Simulation summary

compound  symmetry  system  method  result  lab value
Hg3Zn5S8  Pm  -  LDA  lattice constant a 6.774 Å; lattice constant b 3.856 Å; lattice constant c 12.73 Å; density 5.919 g/cm³; mean distance to the nearest neighbour 2.335 Å; β of the conventional cell 90.15 °  -
Ag5O6Pb2  P-31m, no. 162  -  PBEsol  lattice constant a 5.914 Å; lattice constant c 6.427 Å  a = 5.941, c = 6.435 Å (diffraction)
Y2Sc3In3N8  Cmm2  -  PBE  lattice constant a 6.690 Å; lattice constant b 9.285 Å; lattice constant c 6.667 Å; density 6.168 g/cm³; mean distance to the nearest neighbour 2.280 Å; mean distance from Sc to its 6 nearest neighbours 2.298 Å  -
ordered W0.5Mo0.5O3  P4/nmm, no. 129  Nb(W), 1 in 4  PBEsol  lattice constant a 5.322 Å; lattice constant c 7.961 Å; mean distance from the doped site to its 5 nearest neighbours 1.925 Å; change in volume per atom 1.041 %  -
Ba2PbHfO6  Fm-3m  -  PBEsol  lattice constant a 8.413 Å; density 8.437 g/cm³; mean distance to the nearest neighbour 2.247 Å; mean distance from Ba to its 12 nearest neighbours 2.975 Å  -
InO6Sc3  R3, no. 146  Hg(In), 1 in 4  PBEsol  lattice constant a 5.379 Å; lattice constant c 14.35 Å; mean distance from the doped site to its 6 nearest neighbours 2.311 Å; change in volume per atom 0.811 %  -
C7Ge  P-43m, no. 215  Ca(Ge), 1 in 8  LDA  lattice constant a 3.834 Å; mean distance from the doped site to its 4 nearest neighbours 2.017 Å; change in volume per atom 1.142 %  -
AgAl  R-3m  Cu substituting for Ag, 1 in 16  PBEsol  lattice constant a 2.909 Å; lattice constant c 13.11 Å; mean distance from the doped site to its 12 nearest neighbours 2.786 Å; change in volume per atom -1.037 %  -
ReSTe  F-43m, no. 216  As(S), 12.5% As  PBE  lattice constant a 10.19 Å; mean distance from the doped site to its 3 nearest neighbours 2.497 Å; change in volume per atom 0.086 %  -
HfO15Pb5Ti4  Cm, no. 8  -  r2SCAN  lattice constant a 10.09 Å; lattice constant b 5.569 Å; lattice constant c 11.90 Å  -
B2SbAs  R3m  Si substituting for B (next to 3 As and 1 Sb), 1 in 16  r2SCAN  lattice constant a 3.601 Å; lattice constant c 35.01 Å; mean distance from the doped site to its 4 nearest neighbours 2.392 Å; change in volume per atom 2.699 %  -
N2NbZr  Pmma, no. 51  O(N) (next to 2 Nb and 4 Zr), 12.5% O  PBEsol  lattice constant a 5.509 Å; lattice constant b 3.045 Å; lattice constant c 5.288 Å; mean distance from the doped site to its 6 nearest neighbours 2.266 Å; change in volume per atom 0.156 %  -
Zr2GeSi3  C2/m  -  PBE  lattice constant a 14.86 Å; lattice constant b 3.733 Å; lattice constant c 7.437 Å; density 5.463 g/cm³; mean distance to the nearest neighbour 2.587 Å; β of the conventional cell 90.00 °  -
SiMo4Ge7  Pm  Al substituting for Ge (site 6 of 7), 14.3% Al  PBEsol  lattice constant a 6.251 Å; lattice constant b 3.402 Å; lattice constant c 8.631 Å; mean distance from the doped site to its 8 nearest neighbours 2.606 Å; change in volume per atom 0.059 %  -
ordered Cd0.5Zn0.5Te  P3m1, no. 156  Li(Cd), under -0.5% of biaxial strain in the (0001) plane, 25% Li  PBE  lattice constant a 4.474 Å; lattice constant c 7.444 Å; mean distance from the doped site to its 4 nearest neighbours 2.721 Å; change in volume per atom -0.785 %  -
Al9Nb2Ta  Immm, no. 71  -  r2SCAN  lattice constant a 3.832 Å; lattice constant b 8.546 Å; lattice constant c 11.49 Å  -
Cs3FTe  Pm-3m, no. 221  -  PBE  lattice constant a 5.917 Å  -
FeNiPt2  P4/mmm, no. 123  Cu(Fe), 12.5% Cu  PBE  lattice constant a 3.859 Å; lattice constant c 3.686 Å; mean distance from the doped site to its 12 nearest neighbours 2.707 Å; change in volume per atom -0.229 %  -
ordered KCl0.8I0.2  C2/m, no. 12  -  r2SCAN  lattice constant a 7.894 Å; lattice constant b 4.557 Å; lattice constant c 18.82 Å  -
CGe3Si4  Amm2, no. 38  As(Ge) (site 2 of 2), 1 in 12  PBEsol  lattice constant a 3.728 Å; lattice constant b 7.480 Å; lattice constant c 10.46 Å; mean distance from the doped site to its 4 nearest neighbours 2.372 Å; change in volume per atom -0.215 %  -
SnSi2  P3m1  Al substituting for Si (site 6 of 8), 1 in 32  PBEsol  lattice constant a 4.086 Å; lattice constant c 20.39 Å; mean distance from the doped site to its 4 nearest neighbours 2.480 Å; change in volume per atom 0.342 %  -
INaO4  C2/c, no. 15  F(O), 1 in 16  r2SCAN  lattice constant a 7.427 Å; lattice constant b 11.74 Å; lattice constant c 5.267 Å; mean distance from the doped site to its nearest neighbour 2.199 Å; change in volume per atom 1.138 %  -
ordered W0.5Mo0.5Se2  P-6m2, no. 187  -  PBE+D3(BJ)  lattice constant a 3.276 Å; lattice constant c 12.74 Å  -
GeSi7Ta2W2  Cm, no. 8  Al(Ge), 1 in 4  r2SCAN  lattice constant a 8.012 Å; lattice constant b 4.609 Å; lattice constant c 9.192 Å; mean distance from the doped site to its 10 nearest neighbours 2.671 Å; change in volume per atom 0.064 %  -